orthorhombic FeAsCl in Pmn21, #31
functional: GGA-PBEsol
direction-averaged hole mass m_h (harmonic mean): 1.444 m_e

La2FeAlO6 in R-3
functional: GGA-PBEsol
E_f: -2.94 eV per atom

rhombohedral CdSiN2 in R3m, #160
functional: PET-OMat-S (machine-learned potential)
remark: without LO-TO splitting
highest optical phonon frequency at Γ: 1039 1/cm

monoclinic LiBSe2 in Cm, #8, at p = 20 GPa
functional: GGA-PBEsol
atomic volume: 13.8 A^3/atom

orthorhombic GaSc5N6 in Amm2, #38
functional: r²SCAN
density: 4.001 g/cm³
average nearest-neighbor distance ⟨d_NN⟩: 2.093 angstrom
cell parameter a: 4.498 angstrom
b-axis length: 3.643 angstrom
c: 19.18 angstrom
mean Sc-site bond distance (CN = 5): 2.178 angstrom

trigonal AlBN2 in P3m1, #156
functional: GW (G0W0@PBEsol)
computed smallest direct gap: 6.619 eV

fluorite CeO2, (111) biaxial strain, ε = -1%
functional: r2SCAN0
computed smallest direct gap: 4.808 eV
measured: unstrained CeO2 (fluorite, Fm-3m): smallest direct gap = 3.37 eV (powder, diffuse reflectance)

hexagonal GeO2, +1.5% uniaxial deformation along [1-100], cell otherwise fixed
functional: GGA-PBEsol
lowest optical phonon frequency at Γ (imaginary shown as negative): 112.4 1/cm
orientationally averaged electronic relative permittivity ε_r,∞: 3.149
orientationally averaged refractive index in the long-wavelength limit: 1.774
measured: unstrained GeO2 (P42/mnm): electronic permittivity = 4.4 (along c); unstrained GeO2 (quartz, P3121): refractive index = 1.735

trigonal InGa3Se3S in P3m1, #156, (0001) biaxial strain, ε = +2%
functional: r2SCAN+rVV10
electron effective mass: 0.14 m_e

monoclinic GaAl2N3 in Pm, #6, +1% uniaxial deformation along [010], cell otherwise fixed
functional: GGA-PBE
computed energy band gap: 2.93 eV
measured: GaAl2N3 (alloy, P63mc): band gap = 4.87 eV (film, optical transmittance and reflectance)

SiGe in Cm, +1% biaxial strain in the (001) plane
functional: GGA-PBE
direction-averaged hole mass m_h (harmonic mean): 0.122 m_e
E_strained − E_unstrained: 2.359 meV per atom
mean in-plane stress (negative in compression): 1.697 GPa

D023 HfAl3, (100) biaxial strain, ε = +2.25%
functional: PET-MAD-S 1.6 (machine-learned potential)
atomic volume: 17.4 A^3/atom

orthorhombic GeTiO4 in Pmmm, #47, keeping the GeSiO4 lattice
functional: GGA-PBE
computed energy band gap: 1.73 eV

orthorhombic MnCoPdNi in Pmm2, #25, (010) biaxial strain, ε = -1%
functional: GGA-PBE
atomic volume: 12.7 A^3/atom

rhombohedral Sc2Fe17C3 in R-3m, #166
functional: GGA-PBEsol
atomic volume: 11.1 A^3/atom

dolomite-type BaB2SnO6
functional: MACE-MPA-0 (machine-learned potential)
atomic volume: 13.4 A^3/atom